Calculated properties

Bi₂La₂O₄TeSe (Pm) / Hartree-Fock (remark: doubtful: it includes the strain energy of another functional's geometry) / mixing enthalpy with respect to P21/m LaBiO₂Se and P21/m LaBiO₂Te 13.87 meV atom⁻¹
tungsten molybdenum carbide WMo₃C₄ (Pmn2₁) / r²SCAN+SOC (remark: doubtful: it includes the strain energy of another functional's geometry) / formation enthalpy -0.21 eV/atom
tantalum molybdenum gallium carbide Ta₃MoGa₂C₂ (P3m1), (112̄0) surface plane, film thickness 4.6 Å / r2SCAN meta-GGA / γ_surf 2.56 J/m2
vanadium molybdenum carbide VMoC (P3m1) / optB88-vdW / density of states N(E) averaged over approximately EF ± 0.2 eV 0.495 states/eV per atom / average electron speed at the Fermi level 4.592 10⁵ m/s
intermetallic ScPd₂Ag (P4/mmm), Li incorporated on the Ag sublattice, on 1 of 8 sublattice sites / HSE06 hybrid DFT / density of states N(E) averaged over approximately EF ± 0.4 eV 0.317 states/eV per atom
AgSn2As3 (Cc), In substituting for Sn (site 2 of 2), 1 in 12 / r²SCAN+rVV10 (remark: doubtful: it includes the strain energy of another functional's geometry) / substitution energy E_sub -0.22 eV
Ga₂ZnCu₂Se₃S₂ (Cm) / AM05 (remark: doubtful: it includes the strain energy of another functional's geometry) / mixing enthalpy with respect to Cm Cu₂ZnGa₂S₅ and Cm Cu₂ZnGa₂Se₅ -5.234 meV atom⁻¹
yttrium scandium nitride Y₃Sc₅N₈ (Cm), neutral interstitial N, 32-atom simulation cell, with respect to the elemental phases / BEEF-vdW (remark: doubtful: it includes the strain energy of another functional's geometry) / formation energy 2.81 eV
RbBrF (I4/mmm) / DFT (PBEsol) / atomic volume 26.2 Å^3/atom
Cd2Hg4S5Te (P3) / HSE06 hybrid DFT / theoretical bandgap energy 0.82 eV
magnesium zinc mercury selenide MgZnHg₄Se₆ (Cm) / DFT (PBEsol) / Voigt–Reuss–Hill shear modulus 15.78 GPa / E_Hill 43.02 GPa / frequency of the highest optical mode at Γ in the computed cell 279.6 1/cm / mixing enthalpy with respect to Imm2 MgHg₂Se₃ and Imm2 ZnHg₂Se₃ 0.919 meV atom⁻¹ / isotropic Poisson ratio (VRH) 0.363 / longitudinal acoustic velocity (polycrystalline average) 3.255 km s⁻¹
InSb₅Te₉ (P3m1), neutral Te-site vacancy (site 4 of 9), supercell size: 45 atoms / r2SCAN meta-GGA / theoretical energy separation between the highest filled and lowest empty states 0.046 eV
lanthanum hafnium oxide La₂Hf₃O₉ (I23), Sc incorporated on the Hf sublattice, on 1 of 6 sublattice sites / HSE06 hybrid DFT (remark: doubtful: it includes the strain energy of another functional's geometry) / substitution energy E_sub 3.37 eV
Cs₃BAs₂(110) slab (C2/c), film thickness 13.5 Å / HSE06 hybrid DFT / theoretical bandgap energy 1.69 eV; vs expt.: bulk Cs3BAs2 (monoclinic): band gap 1.8 eV (single crystal)
NiPd₅GeSi₂ (Amm2) / r²SCAN+rVV10 / theoretical bandgap energy 0.00 eV
magnesium titanium carbide MgTi₂C (P6₃/mmc), neutral Mg-site vacancy, supercell size: 32 atoms / DFT (PBEsol) / density of states N(E) averaged over approximately EF ± 0.4 eV 0.762 states/eV per atom
Mg₆S₄TeSe (P1) / r2SCAN meta-GGA / atomic volume 24.8 Å^3/atom
KAgF3 (Pnma), (100) surface, 12.3 Å film / DFT (PBEsol) / density of states N(E) averaged over approximately EF ± 0.2 eV 0.235 states/eV per atom
Na4InBr5 (I4/m), (110) surface, 13.5 Å film / r2SCAN meta-GGA / theoretical Eg^dir 3.036 eV
SnPd₅TeSe (Cmmm) / r²SCAN+D3(BJ) / atomic volume 18.9 Å^3/atom
VNi2Zn (Cmmm) / DFT (PBEsol) / Debye temperature from elastic constants 484.4 K
hafnium niobium tungsten carbide HfNb₂WC₃ (R3m), Zr incorporated on the Nb sublattice (3-fold site), on 1 of 14 sublattice sites / MACE-MPA-0 (machine-learned potential) / substitution energy E_sub -0.23 eV
CdHg4SSe4 (Imm2), (010) surface, 8.6 Å film / optB88-vdW / EA 4.77 eV
SrBaGeO₄ (P2₁/m), neutral interstitial Ba, 28-atom simulation cell, with respect to the elemental phases / DFT-LDA (remark: doubtful: it includes the strain energy of another functional's geometry) / formation energy 0.12 eV
intermetallic Mo₅Ir₄Rh(110) slab (P4/mmm), film thickness 3.9 Å / DFT (PBEsol) / density of states N(E) averaged over approximately EF ± 0.2 eV 0.920 states/eV per atom
FeWO4Cl (P4/nmm), sheet, 1 layer / PBEsol+U (remark: not the ground state) / EA 5.80 eV
HgMgSi₂As₄ (I4̄), Se incorporated on the As sublattice, on 1 of 20 sublattice sites / DFT (PBEsol) / substitution energy E_sub 0.28 eV
intermetallic Mg₄Rh₅Zn(110) slab (P4/mmm), film thickness 6.5 Å / r2SCAN meta-GGA / γ_surf 1.77 J/m2
NiNaSO₄F (C2/c), Ca incorporated on the Na sublattice, on 1 of 4 sublattice sites / WC (remark: not the ground state; doubtful) / theoretical largest eigenvalue gap in the neighborhood of the Fermi level 1.388 eV
niobium nickel arsenide Nb₂NiAs (P2₁/m), (010) surface plane, film thickness 7.2 Å / SevenNet-0 (machine-learned potential) / γ_surf 1.70 J/m2
intermetallic BaIn₂Ir₄Sn₄ (I4̄2m) / BLYP (remark: doubtful: the gap is so narrow that the bands may be crossed or inverted) / theoretical bandgap energy 0.13 eV
MnCoGe (Cmcm) / N12 / density of states N(E) averaged over approximately EF ± 0.4 eV 0.904 states/eV per atom / spin polarization near EF -19.19 % / maximum site-projected spin moment 2.774 μB; vs expt.: MnCoGe (hexagonal Ni2In-type, P63/mmc): ordered moment 2.4 μB (for Mn, NMR)